Hf$_{2}$RhZn [Fm$\bar{3}$m] by PBEsol → stiffness matrix element C44 34.65 GPa, ν (Hill average) 0.408, speed of sound (longitudinal, polycrystalline) 3.951 km s⁻¹, transverse sound velocity v$_{t}$ of the polycrystalline aggregate 1.559 km s⁻¹, θ$_{D}$ from elastic constants 203.6 K
Mg2CdTeSe2 [Cc] by SevenNet-0 (machine-learned potential) → transverse sound velocity v$_{t}$ of the polycrystalline aggregate 1.846 km s⁻¹, θ$_{D}$ from elastic constants 198.7 K
ScGa$_{2}$AlN$_{4}$ [P2/m] by r²SCAN → mean distance between the gallium site and the 6 closest atoms 2.128 Å
Ta$_{2}$Pd [Fmmm] by r²SCAN → a-axis lattice constant 3.643 Å, unit-cell parameter b 4.289 Å, c-axis lattice parameter 12.86 Å, crystal density 15.49 g/cm^3, ⟨d$_{NN}$⟩ 2.779 Å
HfTiAu [P4/nmm] by r²SCAN → D(E) averaged from about 0.2 eV below to about 0.2 eV above E$_{F}$ 0.369 states/eV per atom
GeH$_{3}$Cl (chlorogermane) [Cmc2$_{1}$], at 6 GPa by rev-vdW-DF2 → lowest zone-center optical phonon frequency (negative if imaginary) 66.99 cm⁻¹
NbCu [Cmcm] by MACE-MPA-0 (machine-learned potential) → E$_{f}$ 0.0 eV per atom
Ca$_{3}$Ag [P$\bar{6}$m2] by r2SCAN+D3(BJ) → E$_{f}$ 0.0 eV per atom
Li$_{2}$MgCl$_{4}$ [Cmmm] by r²SCAN → crystal density 2.187 g/cm^3, ⟨d$_{NN}$⟩ 2.515 Å, a-axis lattice constant 7.278 Å, unit-cell parameter b 10.35 Å, c-axis lattice parameter 3.629 Å, Cl–neighbour distance averaged over the 4 closest atoms 2.547 Å
IrPdCuAl [F$\bar{4}$3m], +1% uniaxial strain along [110], other dimensions held by r²SCAN → lowest zone-center optical phonon frequency (negative if imaginary) 151.0 cm⁻¹
AlSiP [P3m1], -1.5% biaxial strain in the (0001) plane by PET-MAD-S 1.6+D3(BJ) (machine-learned potential) → isotropic average of the lattice thermal conductivity tensor at 300 K 97.68 W/(m·K), κ$_{L}$ perpendicular to c at 300 K 101.1 W/(m·K), κ$_{L}$ along the c axis at 300 K 90.75 W/(m·K), lattice thermal conductivity (κ$_{xx}$ + κ$_{yy}$ + κ$_{zz}$)/3 at 300 K with one isotope per element 99.15 W/(m·K)
delta-TaNO, -1.5% biaxial strain in the (001) plane by LDA → calculated direct gap E$_{g}$,dir 1.970 eV; vs measured: unstrained TaNO (C2/m): smallest direct gap = 2.59 eV (powder, optical)
YSbO2S [P3m1] by HSE06 → crystal density 5.463 g/cm^3, ⟨d$_{NN}$⟩ 2.319 Å, a-axis lattice constant 3.817 Å, c-axis lattice parameter 6.617 Å, mean distance between the antimony site and the 4 closest atoms 2.233 Å
Hf3N4 [C2/m], -2.25% biaxial strain in the (001) plane, other dimensions held by vdW-DF-cx → calculated direct gap E$_{g}$,dir 0.894 eV; vs measured: unstrained Hf3N4 (cubic (c-Hf3N4), I-43d): band gap = 1.8 eV
LaMnFeSi$_{2}$ [I$\bar{4}$m2] by LAK → D(E) averaged from about 0.2 eV below to about 0.2 eV above E$_{F}$ 0.602 states/eV per atom, spin polarization ratio near the Fermi energy -47.70 %, maximum spin magnetic moment on a single atom 3.665 μ_B
TiGeO4 [Pmma], 2 + 2 superlattice by GW (G0W0@PBE) → calculated E$_{g}$ 4.1 eV